Simulation summary

trigonal HgPbSe2 [#156] by r2SCAN+rVV10 → B0 46 GPa
SnBrF [P212121] by r2SCAN → calculated density 4.66 g/cm3, decomposition energy ΔEd (compound minus competing phases) -3 meV per atom, cohesive energy per atom 3.46 eV/atom
pyroxmangite (MnO3Si) by r2SCAN+U → calculated min. direct gap 3.35 eV
cubic Cu3O6W [#206] by r2SCAN+U → formation energy per atom -1.30 eV/atom
rhombohedral GaO6Rh3 [#148] by r2SCAN → shear modulus μ 102 GPa, E-modulus 268 GPa
Sr2TiMoO6 [Fm-3m], (210) surface by r2SCAN → surface energy per unit area 1.50 J m⁻²
hexagonal C2GaHf4In [#187], (20-21) slab by r2SCAN → surface energy per unit area 2.03 J m⁻²
monoclinic Ge4Li3MoNb2Ru4V [#8], temperature: 300 by Boltzmann equation in PET-MAD, on a structure that the potential relaxed and DFT didn't → directionally averaged lattice contribution to the thermal conductivity at 300 K (MLFF + BTE) 13.20 W/m·K, BTE-calculated κ_latt in the direction of easiest heat flow at 300 K (ML interatomic potential) 14.30 W/m·K, MLIP-BTE phonon thermal conductivity at 300 K, minimised over all directions 12.52 W/m·K, ratio of largest to smallest principal lattice thermal conductivity at 300 K from the phonon Boltzmann equation with a machine-learnt potential 1.14, average isotopically pure lattice thermal conductivity at 300 K (BTE, machine-learning potential) 14.03 W/m·K, average phonon linewidth as a percentage of frequency at 300 K from a BTE calculation with a machine learning potential (MLP) 0.43 %
triclinic CuF6V [#2] by r2SCAN → calculated density 3.91 g/cm3, decomposition energy ΔEd (compound minus competing phases) -28 meV per atom, cohesive energy per atom 4.39 eV/atom
Sr3La4C14 [Immm] by r2SCAN → B0 77 GPa
orthorhombic O4Ra2Si [#62] by r2SCAN → formation energy per atom -3.16 eV/atom
tetragonal BiO8V2Y [#82] by r2SCAN → shear modulus μ 57.1 GPa, E-modulus 152 GPa
hexagonal AsCaO6P [#188], temperature: 300 by r2SCAN → lattice contribution to the thermal conductivity at 300 K, maximized over direction (Boltzmann equation, r2SCAN functional) 25.93 W/m·K, r2SCAN-BTE orientationally averaged lattice thermal conductivity at 300 K in the isotopically pure limit 20.60 W/m·K, τ_4ph⁻¹/τ_tot⁻¹ for heat-carrying modes (r2SCAN-BTE, T = 300 K) 2.3 %, cutoff MFP giving half of the total lattice thermal conductivity at 300 K by the BTE with the r2SCAN meta-GGA 55.8 nm, r2SCAN-BTE κl ∥ a at 300 K 25.93 W/m·K, r2SCAN lattice thermal conductivity κL in the b direction at 300 K from the phonon Boltzmann equation 25.93 W/m·K
trigonal Ga3KP4Zn [#156] by r2SCAN → shear modulus μ 41 GPa, E-modulus 102 GPa
rhombohedral B12Ni [#166] by r2SCAN with the gap of HSE06, with independent particles → extinction coefficient k of the film at 365 nm 1.07, refractive index n of the film at 365 nm 3.16
gamma-In2Se3, (11-20) slab by r2SCAN+rVV10 → surface energy per unit area 0.49 J m⁻²
rhombohedral CaLa3O14Rh4 [#166], (21-31) slab by r2SCAN → surface energy per unit area 1.21 J m⁻²
Be3SiAs2Se2 [Pmc21] by r2SCAN → average volume per atom 18.1 Å3/atom
Cu6Sn5 [C2/c] by r2SCAN → B0 94 GPa; vs experiment: bulk modulus 84.4 GPa (ultrasonic pulse-echo)
monoclinic BaMgO6SrU [#4], temperature: 600 by Boltzmann equation in PET-OMat, on a structure that the potential relaxed and DFT didn't → average phonon linewidth as a percentage of frequency at 600 K from a BTE calculation with a machine learning potential (MLP) 10.25 %
cubic Ge3Nb12Sb [#202] by r2SCAN → formation energy per atom -0.34 eV/atom
tetragonal O3Zr2 [#137] by r2SCAN → calculated density 6.79 g/cm3, decomposition energy ΔEd (compound minus competing phases) 25 meV per atom, cohesive energy per atom 7.35 eV/atom, total density of states (TDOS) at EF 0.16 per eV per atom
Pb2LuTaO6 [R3] by HSE06 → calculated min. direct gap 4.13 eV, calculated density 9.94 g/cm3, decomposition energy ΔEd (compound minus competing phases) 32 meV per atom
orthorhombic Cd3O2Se [#63] by r2SCAN+rVV10 → net spin moment 0.00 μ_B/atom